elemental phosphorus, sheet, -0.8% uniaxial strain along the shortest lattice vector | PET-OMat-S (machine-learned potential) (remark: without LO-TO splitting) | top zone-centre optical mode 466 1/cm
Ti2Pt2AlP (space group R3m) | DFT-PBEsol | orientationally averaged effective hole mass (harmonic average) 0.919 m0
NiPt6Si (nickel platinum silicide) (space group #123) | DFT-PBE | calculated electronic band gap 0.00 eV
ordered K0.8Na0.2Cl (space group #87), at 8 GPa | DFT-r2SCAN | calculated electronic band gap 6.67 eV
ScInAl2O6 (scandium indium aluminum oxide) (space group #164), +1% strain applied along the [11-20] axis | DFT-PBEsol | strain averaged over the two transverse directions -0.323 %
ordered AlSb0.25As0.75 (space group #215), biaxially strained by +0.75% in the (001) plane | GFN1-xTB (tight binding) (remark: without LO-TO splitting) | top zone-centre optical mode 361 1/cm
SnGeO4 (space group P321), at 1 GPa | DFT-r2SCAN | a 5.293 Å | lattice constant c 9.854 Å | density 3.548 g cm⁻³ | mean nearest-neighbour distance 1.812 Å | minimum first-shell coordination distance d_min of O 1.717 Å | distance from O to its farthest first-shell neighbor 1.940 Å
HfSiO4 (space group P-6m2), -2% biaxial strain in the (10-10) plane | HSEsol | calculated lowest direct bandgap 6.348 eV
ordered Mg0.2Zn0.8S0.8Se0.2 (space group #160) | DFT-PBEsol | average electron effective mass 0.16 m0
Pt2Si3C3Sn2 (space group #156) | optB88-vdW | density of states within about 0.2 eV of the Fermi energy 0.288 states/eV per atom
h-BN (space group P63/mmc), started as P63/mmc | DFT (LDA) | V/N 8.7 Å3/atom [measured: volume = 9.04 Å³/atom (diffraction)]
Al2ScN3 (space group P3m1) | DFT-PBEsol | low-frequency dielectric constant 10.8
Ge2Sb2Se2Te3 (space group #8) | MACE-MPA-0 (machine-learned potential) | formation energy -0.13 eV/atom
ZnB2ZrO6 (space group #148) | MACE-MPA-0 (machine-learned potential) | compression modulus 136 GPa
PbSiCSn (space group #8), at 0.5 GPa | DFT-r2SCAN | V/N 21.2 Å3/atom
ordered Sn0.25Si0.75 (space group #42), +1% strain applied along the [001] axis | GFN1-xTB (tight binding) | total energy per atom referenced to zero strain 0.544 meV atom⁻¹ | axial stress under uniaxial loading (tensile positive) 0.667 GPa
BaAl2HfO6 (barium aluminum hafnium oxide) (space group #121) | HSE06@PBE | calculated lowest direct bandgap 5.145 eV
VCo2Si6 (vanadium cobalt silicide) (space group #164) | DFT-PBE | density of states within about 0.2 eV of the Fermi energy 0.380 states/eV per atom
TiNb2MoN4 (titanium niobium molybdenum nitride) (space group #164) | DFT-PBE | density of states within about 0.2 eV of the Fermi energy 0.410 states/eV per atom
V12AsP6 (space group #174) | DFT-PBE | calculated gap between occupied and unoccupied bands at the sampled k-points (may overestimate the band gap, reported as 0 below 0.1 eV) 0.00 eV
Li2SrTa2Te7 (lithium strontium tantalum telluride) (space group #139) | DFT-PBEsol | formation energy -0.42 eV/atom
Fe2Pt3 (space group R-3m) | optB88-vdW | calculated electronic band gap 0.00 eV
Mo-Cu compound Mo6Cu7 (space group #166) | DFT-PBEsol | a 4.774 Å | lattice constant c 25.73 Å | density 10.01 g cm⁻³ | mean nearest-neighbour distance 2.464 Å | minimum first-shell coordination distance d_min of Mo 2.354 Å | distance from Mo to its farthest first-shell neighbor 2.999 Å
Bi3SbS6, sheet | DFT-r2SCAN (remark: doubtful) | valence band maximum below the vacuum level 6.34 eV
GaAl2 (space group P-3m1) | PET-MAD-S 1.6 (machine-learned potential) (remark: without LO-TO splitting) | top zone-centre optical mode 269 1/cm
SnGe2O6 (space group #1), P1 chemical order, 67% hetero-pairs | DFT-r2SCAN | V/N 14.7 Å3/atom
RbInS2 (rubidium indium sulfide) (space group #140) | DFT-r2SCAN | formation energy -1.16 eV/atom
BaCoPtAs2 (barium cobalt platinum arsenide) (space group #119), with the lattice vectors of BaCoNiAs2 | DFT-PBEsol | density of states within about 0.2 eV of the Fermi energy 0.700 states/eV per atom | spin polarisation of the electronic states near the Fermi level 13.25 %
Ta2CS (space group Amm2) | PET-OMat-S (machine-learned potential) | formation energy -0.27 eV/atom
ordered Cd0.2Hg0.8Se (space group #44) | SevenNet-l3i5 (machine-learned potential) (remark: without LO-TO splitting) | top zone-centre optical mode 172 1/cm
CoTiF6 (space group Fm-3m), -3% biaxial strain in the (001) plane | DFT-PBEsol (remark: not the ground state) | magnetic moment 0.38 μB/atom
Mn-Fe-Ni compound MnFeNi2 (space group #123), biaxially strained by -2% in the (001) plane | RPBE | magnetic moment 0.00 μB/atom